Simulation summary

SrV4O10 (space group P-1)
functional: r²SCAN+U
remark: the magnetic order is undecided
net magnetic moment: 0.13 μB per atom

VNbO₄ (space group C2/m)
functional: r²SCAN+U
formation energy: -2.80 eV per atom

ilmenite-type MnZnO₃
functional: HSE06 hybrid DFT
calculated band gap: 3.39 eV

olivine-type Ca₂GeO₄
functional: derived from AMSET without the carriers' screening of phonons (r²SCAN's bands fitted to HSE06's, with spin-orbit coupling), and from the phonons' Boltzmann equation (r²SCAN)
peak figure of merit with electrons at 900 K for the lattice scaled from 300 K: 0.067

C14 VBe2 (space group P63/mmc)
functional: G0W0 from r²SCAN
lifetime of electrons at 2 eV by G0W0: 4.5 fs
inelastic mean free path of electrons at 2 eV by G0W0: 1.1 nm
inelastic mean free path of electrons at 5 eV by G0W0: 0.4 nm
lifetime of holes at 2 eV by G0W0: 3.3 fs
inelastic mean free path of holes at 2 eV by G0W0: 1.0 nm

GaInZn₂O₅ (space group P6₃/mmc)
functional: HSE06 hybrid DFT
calculated least direct gap: 3.06 eV
calculated band gap with spin-orbit coupling: 3.05 eV
lab value: band gap = 3.16 eV (powder, diffuse reflectance), band gap = 3.23 eV (powder, optical gap)

clinopyroxene MnNaGe₂O₆
functional: HSE06 hybrid DFT
highest vibration at Γ, without the longitudinal shift, in HSE06: 926 cm⁻¹
strength of the strongest infrared line in HSE06: 1386 km/mol per formula unit
strength per volume of all the infrared lines in HSE06: 60.14 km/mol per Å³
share of the strongest infrared line in the strength of all, in HSE06: 20 %

TaHoC₂ (space group R3̄m)
functional: r2SCAN meta-GGA
width of the hyperbolic range of photon energy: 0.00 eV
chroma C*: 4
lightness L*: 74
redness a*: -1
yellowness b*: 4
least plasma energy over polarisations: 3.32 eV

Sc3AlSi2 (space group Cmcm)
functional: r²SCAN, at 300 K with vibrations
volume at 300 K with vibrations by r2SCAN: 19.26 Å³ per atom

Rh₅Mg₆ (space group Immm)
functional: Meep, on r²SCAN
wire-grid extinction ratio at 193 nm: 3.9 dB
wire-grid transmittance at 193 nm: 17 %

KSrP (space group Pnma)
functional: Boltzmann equation in r²SCAN
share of the lattice thermal conductivity that is tunnelling between modes at 300 K by the Boltzmann equation in r2SCAN: 8.00 %
ratio of the best direction's lattice thermal conductivity to the worst's at 300 K by the Boltzmann equation in r2SCAN: 1.41
lattice thermal conductivity in its worst direction at 300 K by the Boltzmann equation in r2SCAN: 1.50 W/(m K)
mean width of the phonons, as a share of their frequency, at 300 K by the Boltzmann equation in r2SCAN: 2.00 %
mean lattice thermal conductivity at 300 K by the Boltzmann equation in r2SCAN: 1.90 W/(m K)
mean lattice thermal conductivity in r2SCAN at 300 K in grains of 20 nm: 1.09 W/(m K)

ZnSrSe₂ (space group P4̄m2)
functional: r²SCAN+rVV10
density: 4.23 g/cm³
energy above competing phases: 327 meV/atom
cohesive energy: 3.54 eV/atom

AlIn₃P₄ (space group P4̄3m)
functional: r2SCAN meta-GGA
net magnetic moment: 0.00 μB per atom

TaInCa₂O₆ (space group P2₁/c)
functional: DFT (PBEsol)
static dielectric constant: 25.7
lab value: static permittivity = 24 (ceramic, at microwave frequency)

Co2NbGa (space group Fm-3m)
functional: Meep, on r²SCAN
wire-grid extinction ratio at 365 nm: 38.6 dB
wire-grid transmittance at 365 nm: 67 %

BeCd₄Se₅ (space group I4̄)
functional: strained cells' stresses (r²SCAN+rVV10)
longitudinal modulus, as AMSET was given it: 84 GPa